First-principles data

- O3-type sodium cobalt oxide, at 15 GPa: PBE (remark: doubtful) mean clamped-ion dielectric constant 7.466, orientationally averaged refractive index in the long-wavelength limit 2.732
- ordered Zr0.5Ti0.5O2 (space group P-4m2): PBE length of lattice vector a 3.510 Å, cell parameter along the c axis 5.270 Å, volumetric mass density 5.195 g/cc, mean nearest-neighbour distance 1.987 Å [expt.: Zr0.5Ti0.5O2 (orthorhombic, Pbcn): density 5.15 g/cm³ (theoretical density from unit cell)]
- PdPb2 (space group I4/mcm): PET-OMat-S (machine-learned potential) volume per atom 24 Å3/atom [expt.: volume 22.95 Å³/atom (diffraction)]
- rock salt indium nitride: CHGNet 0.3.0 (machine-learned potential) volume per atom 13 Å3/atom [expt.: InN (P63mc): volume 15.39 Å³/atom (diffraction)]
- MoW2S3Se3 (space group Cm), +0.8% biaxial strain in the (001) plane: optB88-vdW strain energy 1.007 meV per atom, avg. in-plane stress (+ = tension) 0.959 GPa
- NdFeCuSi3 (space group P-6m2): PET-OMat-S (machine-learned potential) (remark: without LO-TO splitting) top zone-centre optical mode 412 cm^-1
- ordered Ge0.25Si0.75O2 (space group P2/m), -1.2% uniaxial strain along [100]: PBE0 calculated band-gap energy 6.2 eV
- sodium hexafluorophosphate (space group R-3): PBEsol (remark: doubtful) wavenumber of the lowest-lying optical phonon at the Brillouin zone centre (negative if imaginary) 66.14 cm^-1
- LiP2VSe6 (space group C2): LDA (remark: doubtful: it includes the strain energy of another functional's geometry) heat of formation -0.4 eV atom⁻¹
- wurtzite zinc oxide (space group P63mc), -3% biaxial strain in the (0001) plane: GW (G0W0@PBE) calculated band-gap energy 1.9 eV [expt.: unstrained ZnO (hexagonal, P63mc): band gap 3.3 eV]
- scandium gallium oxide (Sc3GaO6) (space group R3): revPBE calculated minimum direct band gap 4.386 eV
- GaAlNAs (space group R3m), -0.5% uniaxial strain along [0001]: PBE volume per atom 17 Å3/atom
- calcium lead titanium oxide (CaPbTi2O6) (space group P4mm), -1.2% uniaxial strain along [110]: PBEsol calculated band-gap energy 1.9 eV
- gallium antimonide (space group P4/mmm), on the lattice of AlSb: PBE (remark: without LO-TO splitting) top zone-centre optical mode 113 cm^-1 [expt.: unstrained GaSb (zinc blende, F-43m): highest zone-centre phonon 225.6 cm⁻¹ (Raman scattering)]
- MgHg4S5 (space group I-4m2), on the lattice of CdHg4S5: MACE-MPA-0 (machine-learned potential) G_Hill 16.46 GPa, Young's modulus E in the Hill approximation 43.87 GPa, C11 71.84 GPa, C12 21.79 GPa, C13 37.58 GPa, C33 54.64 GPa
- barium hafnium lead oxide (Ba2HfPbO6) (space group P4/mmm), +1.5% uniaxial strain along [100]: PBE strain energy 2.200 meV per atom, uniaxial stress σ (positive in tension) 3.099 GPa